{"formula": "NaCl-type RbBr", "measured": "band gap 7.4 eV (rocksalt)", "xc": "HSE06", "calculated electronic band gap [eV]": 5.5}
{"formula": "Sr2NiMoO6", "sg": "I4/m", "measured": "ordered moment 1.92 μB (for Ni, 2 K, neutron powder diffraction)", "xc": "PBE", "highest spin moment of any atom [μB]": 1.606}
{"formula": "YSc2In2N5", "sg": "C2/m", "case": "(100) surface, 9.5 Å film", "xc": "PBE", "surface energy σ [J/m2]": 2.0}
{"formula": "Mg3Mn2O5", "sg": "C2/m", "xc": "PBEsol", "remark": "not the ground state", "highest spin moment of any atom [μB]": 4.423}
{"formula": "InAlPSb", "sg": "R3m", "case": "(11-20) surface, 10.7 Å film", "xc": "r²SCAN", "ionisation energy [eV]": 5.2}
{"formula": "Ba₂NbRuO₆", "sg": "Fm3̄m", "xc": "HSE06", "net magnetic moment μ [μB per atom]": 0.1}
{"formula": "Y₂BiO₂", "sg": "I4/mmm", "case": "(001) biaxial strain ε∥ = -0.75%, ordered-cell indexing", "xc": "PBEsol", "D(E) averaged from about 0.4 eV below to about 0.4 eV above EF [states/eV per atom]": 0.120}
{"formula": "ZrO₂", "case": "film, in (001) orientation,, about 14 Å thick, with selenium in place of the outermost oxygen", "xc": "vdW-DF-cx", "calculated lowest direct bandgap [eV]": 1.572}
{"formula": "La2HgPbSi2", "sg": "Imm2", "case": "(010) surface, 4.6 Å film", "xc": "PBEsol", "average nearest-neighbor distance [Å]": 2.758, "film thickness (nucleus to nucleus) [Å]": 2.935, "closest atom–atom distance [Å]": 2.571}
{"formula": "Al₄GeO₈", "sg": "C2/m", "xc": "PBE", "calculated electronic band gap [eV]": 3.9}
{"formula": "InAl₄P₃As₂", "sg": "R3m", "case": "(112̄0) surface, 6.0 Å thick film", "xc": "r²SCAN+rVV10", "ionisation energy [eV]": 5.7}
{"formula": "PbBr2", "sg": "Cmce", "measured": "PbBr2 (Pnma): volume 30.32 Å³/atom (diffraction)", "xc": "LDA", "mean atomic volume [Å³ per atom]": 33}
{"formula": "SrCaHfZrO₆", "sg": "I4̄", "xc": "PBE", "remark": "doubtful: the cell and its end members may not have kept one structure", "mixing enthalpy with respect to I4̄2m SrCaHf₂O₆ and I4̄2m SrCaZr₂O₆ [meV/atom]": 0.113}
{"formula": "NaLiTa₂O₆", "sg": "R3", "case": "neutral antisite lithium on the sodium sublattice (LiNa), 40-atom supercell", "xc": "PBE", "average outward displacement of the defect's nearest neighbors [Å]": -0.074, "maximum atomic displacement in the host lattice [Å]": 0.125}
{"formula": "RuRh₃", "sg": "Pm3̄m", "measured": "Rh0.75Ru0.25 (alloy, Fm-3m): Debye temperature 396.9 K (calorimetric, from 1.4 to 4.2 K data, low-temperature specific heat)", "xc": "PBEsol", "aggregate shear-wave velocity VS [km s⁻¹]": 3.874, "Debye characteristic temperature from elastic data [K]": 538.2}
{"formula": "YSb", "sg": "Immm", "xc": "PBE", "D(E) averaged from about 0.4 eV below to about 0.4 eV above EF [states/eV per atom]": 0.166, "ħω_p (directional average) [eV]": 2.520, "ρ × λ (directional average) [10⁻¹⁶ Ω m²]": 56.04}
{"formula": "HfTiC2", "sg": "P4/mmm", "case": "(110) surface, 8.9 Å film", "xc": "LDA", "WF [eV]": 4.4}
{"formula": "anatase IrO₂", "case": "(110) surface, 4.1 Å thick film", "xc": "r²SCAN", "WF [eV]": 5.3}
{"formula": "B19 TiPt", "sg": "Pmma", "case": "neutral platinum vacancy (VPt), 32-atom supercell", "xc": "r²SCAN", "average outward displacement of the defect's nearest neighbors [Å]": -0.030, "maximum atomic displacement in the host lattice [Å]": 0.124}
{"formula": "TaVN", "sg": "P4/nmm", "case": "(100) surface, 4.6 Å film", "xc": "PBE", "average nearest-neighbor distance [Å]": 2.026, "film thickness (nucleus to nucleus) [Å]": 3.142, "closest atom–atom distance [Å]": 1.946}
{"formula": "GeSi₃O₈", "sg": "P2/m", "case": "nitrogen dopant on an oxygen site (NO) (site 4 of 4), 6.25% N doping", "xc": "PBE0@PBE", "remark": "doubtful", "calculated width of the largest electronic gap close to EF [eV]": 3.283}
{"formula": "VMo₂GeSi₅", "sg": "Cm", "case": "(010) surface, 9.0 Å thick film", "xc": "PBEsol", "net magnetic moment μ [μB per atom]": 0.0}
{"formula": "Ag", "sg": "R3̄m", "case": "(0001) surface, 7.1 Å thick film", "measured": "Ag (Fm-3m): work function 4.52 eV", "xc": "r²SCAN", "remark": "doubtful", "WF [eV]": 4.5}
{"formula": "Hf₄CN₃", "sg": "C2/m", "xc": "WC", "D(E) averaged from about 0.4 eV below to about 0.4 eV above EF [states/eV per atom]": 0.257}
{"formula": "In₂GaAlAs₄", "sg": "Pmm2", "case": "neutral antisite aluminum on the arsenic sublattice (AlAs) (next to 2 Al and 2 Ga), 32-atom supercell", "xc": "PBEsol", "calculated highest occupied to lowest unoccupied eigenvalue gap [eV]": 0.000}
{"formula": "TaC", "case": "film, in (110) orientation,, about 8 Å thick, with titanium in place of the outermost tantalum", "xc": "r²SCAN", "WF [eV]": 3.7}
{"formula": "In₂GaAlP₄", "sg": "R3m", "case": "cadmium dopant on an aluminum site (CdAl), on 1 of 4 sublattice sites", "xc": "PBE", "cell parameter a [Å]": 4.061, "c-axis length [Å]": 40.07, "average of the 4 shortest interatomic distances from the doping site [Å]": 2.557, "volume change per atom [%]": 1.233}
{"formula": "GaAl₃N₄", "sg": "P3m1", "case": "(112̄0) surface, 7.8 Å thick film", "xc": "HSE06@PBE", "electron affinity χ [eV]": 2.9}
{"formula": "SnGeSe₂", "sg": "Pmc2₁", "case": "free-standing 2D crystal, 2L", "xc": "SCAN", "me* [m_e]": 0.36}
{"formula": "Au₂BrCl", "sg": "I4₁md", "xc": "HSE06+D3(BJ)-ATM", "remark": "doubtful: it includes the strain energy of another functional's geometry", "mixing enthalpy with respect to I41/amd AuCl and I41/amd AuBr [meV/atom]": -1.362}
{"formula": "SnGeSi", "sg": "P3m1", "xc": "vdW-DF-cx", "D(E) averaged from about 0.2 eV below to about 0.2 eV above EF [states/eV per atom]": 0.041}
{"formula": "PdSe2", "sg": "Pa-3", "case": "(010) surface, 9.4 Å film", "measured": "PdSe2 (puckered pentagonal layered, Pbca): work function 4.88 eV (film, 20 layers, Kelvin probe force microscopy)", "xc": "PBE", "WF [eV]": 4.8}